First-principles data

Calculations on HgAsP (No. 156) with r2SCAN (remark: doubtful: it relaxed to a cell whose proportions differ from the given one's by over 8%) yield a volume of 26 Å³ per atom.
With LDA+U, we obtain for FeO (P63/mmc) (spins up-up-down) a density of states within about 0.4 eV of the Fermi level of 0.856 states/eV per atom, a spin polarisation near the Fermi level of -24.62 %, a largest spin moment on one atom of 3.709 μB and an energy relative to the parallel start of 108.4 meV per Fe atom. Measurements on FeO (Fm-3m) find an ordered moment of 4.03 μB (for Fe, for the composition Fe₀.₉₉O, at 8 K, by neutron diffraction, on a powder).
Calculations on C22H2F10O2Se3 (P-1) with r2SCAN+D3(BJ) (remark: doubtful) yield an electron effective mass of 7.26 electron masses.
With HSE06+D3(BJ), we obtain for Ba2N (R-3m) a volume of 33 Å³ per atom. Measurements on Ba2N (R-3m) find a volume of 35.03 Å³/atom (293 K, diffraction).
Calculations on NiCr$_2$SrF$_8$ (No. 65) with SOGGA yield a density of states within about 0.4 eV of the Fermi level of 0.459 states/eV per atom, a spin polarisation near the Fermi level of 8.48 % and a largest spin moment on one atom of 3.398 μB.
Calculations on RbRhS2 (R3m) with PET-OMAD-S (machine-learned potential) yield a formation energy of -0.8 eV per atom.
With MACE-MPA-0 (machine-learned potential), we obtain for ordered Mg$_{0.5}$Hg$_{0.25}$Cd$_{0.25}$Te (No. 156) a formation energy of -0.6 eV per atom.
Calculations on PbMg$_2$ (No. 225) with PET-OMat-S (machine-learned potential) (remark: without LO-TO splitting) yield a highest zone-center phonon of 194 cm⁻¹.
With MACE-MPA-0 (machine-learned potential), we obtain for In2Al4N5P (P3m1) a volume of 14 Å³ per atom.
Calculations on Pt$_3$Ti$_2$ (No. 63) with PBEsol yield a formation energy of -0.9 eV per atom.
With r2SCAN, we obtain for TaTiW4 (C2/m) a volume of 16 Å³ per atom.
With SevenNet-0 (machine-learned potential), we obtain for Sn$_2$CaSe$_3$ (No. 164) an elastic constant C44 of 33.66 GPa, a Poisson's ratio (Hill average) of 0.309, a longitudinal speed of sound in a polycrystal of 3.917 km/s, a transverse speed of sound in a polycrystal of 2.060 km/s and an elastic Debye temperature of 227.0 K.
With rigid-ion Morse (force field), we obtain for davemaoite (CaSiO$_3$) (No. 221) (-1.5% [001] uniaxial strain) a volume of 10 Å³ per atom. Experimentally, unstrained CaSiO3 (P-1) has a volume of 13.23 Å³/atom (diffraction).
With r2SCAN+rVV10, we obtain for PbSnSeTe (No. 129) (-0.75% isotropic strain within the (001) plane) (remark: doubtful) a refractive index at 589 nm of 4.449 and an extinction coefficient at 589 nm of 3.211.
Calculations on CdNaI$_3$ (No. 148) (-1% isotropic strain within the (0001) plane) with vdW-DF2 (remark: doubtful) yield a hole mass (harmonic mean over directions) of 1.136 m_e.
With r2SCAN, we obtain for Ni$_2$MnAs (No. 123) (remark: doubtful) a volume of 12 Å³ per atom.